Computed values

| Compound | Space group | System | expt. | Theory | Remark | Result |
|---|---|---|---|---|---|---|
| orthorhombic Li2TiTeO6 | Pnn2 | - | - | DFT (r2SCAN) | - | net magnetic moment μ 0.00 Bohr magnetons per atom |
| alpha-PtO2 | P-3m1 | - | density 10.2 g/cm³ | r2SCAN+D4 | - | crystal density 10.84 g/cm³; energy relative to the most stable decomposition products 64 meV atom⁻¹ |
| 4H polytype of SiC containing 10^19.95 Al dopant atoms/cm³ after growth at 2200 °C in a 10^−1 bar hydrogen ambient with anion share 1 | - | - | - | HSE06 with charged-cell correction | hydrogen from H2 or its compound with the anion, whichever gives it the lower chemical potential | EA − EV 0.213 eV |
| trigonal LiIrSe2 | P3m1 | - | - | hybrid DFT (HSE06) | - | calculated lowest direct bandgap 2.10 eV |
| crystal of BAs with beryllium doping of 10^19.2 per cm³, thermally annealed at 575 °C following 825 °C growth at anion share 1 under hydrogen at 10^0 bar | - | - | - | VASP (PBEsol) | in holes, at the solubility limit | common logarithm of the doping limit per cubic centimetre 19.72 |
| K2SrTa2O7 | I4/mmm | - | volume 14.42 Å³/atom (diffraction) | DFT (r2SCAN) | - | cell volume per atom 14.4 Å³/atom |
| orthorhombic BaAuSi (031) | Immm | - | - | DFT (r2SCAN) | - | work function 3.07 eV |
| Pt3Cu/Ir(111) under −0.3% strain at 180 °C | - | - | - | VASP (RPBE) | - | εd − EF -2.30 eV; minimum site-exchange energy with the second layer 0.22 eV; C-O stretch freq. (CO, top site) 2073 cm⁻¹; adsorbed CO coverage 0.25 ML |
| GaN: GaN with 3 F added and 1 Ga removed, in charge state +1, structure e987ab | - | - | - | Our DFT code (PBEsol) | - | E_rel (start = 0) -0.24 eV |
| cubic BaF2 | - | - | volume 19.86 Å³/atom (diffraction) | DFT (r2SCAN) | - | cell volume per atom 19.8 Å³/atom |
| LaCuSnSb | P4/nmm | - | - | DFT (PBEsol) | - | net magnetic moment μ 0.00 Bohr magnetons per atom |
| tetragonal SrAg2Ge2 | I4/mmm | - | - | DFT (PBE) | - | enthalpy of formation -0.35 eV per atom |
| tetragonal CsScCl2F2 | P4/mmm | - | - | r2SCAN+rVV10 | - | crystal density 3.30 g/cm³; energy relative to the most stable decomposition products 18 meV atom⁻¹; cohesive energy (E_coh) 4.84 eV per atom |
| orthorhombic InOBr (001) | Pmmn | - | - | HSE06, with the vacuum from r2SCAN+rVV10 | - | ionization energy of the lowest-energy surface (HSE06) 7.91 eV; E_vac − EC (HSE06) 4.59 eV |
| tetragonal Cu2ZnI4 | I-4 | - | - | DFT (r2SCAN) | - | enthalpy of formation -0.41 eV per atom |
| vacancy-ordered double perovskite Cs2HfBr6 | - | - | - | an optimally tuned hybrid (PBE-based) | - | optimally tuned short-range exact-exchange fraction 44.9 %; spatial spread of the Wannier orbital on which the hybrid functional is tuned 2.04 Å² |
| monoclinic Cs4Li3F7 | C2 | - | - | DFT (r2SCAN) | - | enthalpy of formation -2.97 eV per atom |
| trigonal Cd(OH)2 | P-3m1 | - | - | hybrid DFT (HSE06) | - | calculated lowest direct bandgap 3.85 eV |
| tetragonal ThTa9 (001) | P4/nmm | - | - | DFT (r2SCAN) | - | specific surface energy 0.82 J/m² |
| Al(0.24% Ca) with Σ5(310) grain boundaries and 60 nm grain size | - | - | - | Our DFT code (PBE) with saddles | - | solute content of the grain interiors 0.027 at%; segregation energy (E_segr) -1.43 eV |
| SiHBrI(CH3) | - | - | - | Quantum ESPRESSO (B86bPBE-XDM) | - | lattice energy of the crystal (UL) 56.0 kJ mol⁻¹; molar vol. 87.4 cm³/mol |
| orthorhombic ThIrGe2 (105) | Immm | - | - | DFT (r2SCAN) | on (105), nearest to Ir and Th | final-state energy for CH4 dissociation onto adjacent sites (r2SCAN) 0.64 eV |
| K2CuRhCl6 | R-3 | temperature: 600 | - | scattering in proportion to the density of states in r2SCAN | - | Seebeck coefficient S at 600 K and zero doping for a scattering rate proportional to the density of states -579 μV K⁻¹ |
| HfO2: the (−111) surface of monoclinic HfO2 with 2 F, 2 N, 1 O and 1 H added, structure 5acadf | - | - | - | DFT (r2SCAN) | - | E_rel (start = 0) -10.14 eV |